Calculated properties

We ran an optimally tuned hybrid with spin-orbit coupling on Cs2AgVS4 [No. 70] (structure from r2SCAN with the rVV10 vdW correction) and found that its calculated bandgap is 3.24 eV. When BaV2O6·H2O [No. 19] (with r2SCAN cell and atomic positions) is calculated with evGW0, the calculated bandgap is 5.97 eV. When CeMnInCl6 [No. 163] is calculated with HSE06, the calculated bandgap is 4.00 eV. We ran r2SCAN+rVV10 on K2Y2UTe6 [No. 12] and found that its calculated bandgap is 0.67 eV. We ran GW (G₀W₀@HSE06) on half-Heusler yttrium palladium bismuthide [No. 216] and found that its calculated bandgap is 0.19 eV. Experiment gives it a band gap of 0.1 eV (4.6 K, scanning tunnelling spectroscopy). When CrSiAsO [No. 26] is calculated with HSE06, the calculated bandgap is 0.37 eV. We ran evGW0 on chalcopyrite silver indium sulfide (with r2SCAN cell and atomic positions) and found that its calculated bandgap is 1.87 eV. In the lab, it shows a band gap of 1.9 eV (chalcopyrite, direct, at unspecified low temperature, electroreflectance). When CuGaTeS [No. 9] is calculated with GW (G₀W₀@r2SCAN), the calculated bandgap is 1.62 eV. We ran HSE06 on LaMnNi4H7 [No. 216] and found that its calculated bandgap is 0.46 eV. When Cu2HgSiTe2S2 [C2] is calculated with GW (G₀W₀@r2SCAN), the calculated bandgap is 0.96 eV. When KCo(SeO4)2 [No. 147] is calculated with r2SCAN+U, the calculated bandgap is 2.87 eV. When Ba5AgIn2 [No. 140] is calculated with r2SCAN, the calculated bandgap is 0.00 eV. When Na4MnPu3S8 [R-3m] is calculated with HSE06, the calculated bandgap is 0.54 eV. We ran HSE06 on SnV6O12 [No. 148] and found that its calculated bandgap is 0.60 eV. When NaBr2Cl6 [C2/c] is calculated with HSE06, the calculated bandgap is 0.67 eV. When BiCuO2 [No. 12] is calculated with GW (G₀W₀@r2SCAN), the calculated bandgap is 2.09 eV. We ran HSE06 on K3Sc2NpSe6 [No. 12] and found that its calculated bandgap is 1.63 eV. When CuHg2AlS4 [No. 82] is calculated with GW (G₀W₀@r2SCAN), the calculated bandgap is 1.20 eV. When PuS3 [No. 11] is calculated with r2SCAN+rVV10, the calculated bandgap is 0.09 eV. We ran GW (G₀W₀@r2SCAN) on BaAg2SiSe4 [No. 121] and found that its calculated bandgap is 1.51 eV. Measurements on it find a band gap of 1.83 eV (tetragonal). We ran HSE06 on PbBi6O12 [No. 148] and found that its calculated bandgap is 0.11 eV. When Rb4CdPu3S8 [No. 166] is calculated with HSE06, the calculated bandgap is 0.46 eV. We ran HSE06 on Rb2Cu(O2)Cl4 [No. 139] and found that its calculated bandgap is 2.91 eV. When a random alloy of Cd0.75Mn0.25Se [P63mc] is calculated with HSE06, the calculated bandgap is 1.95 eV.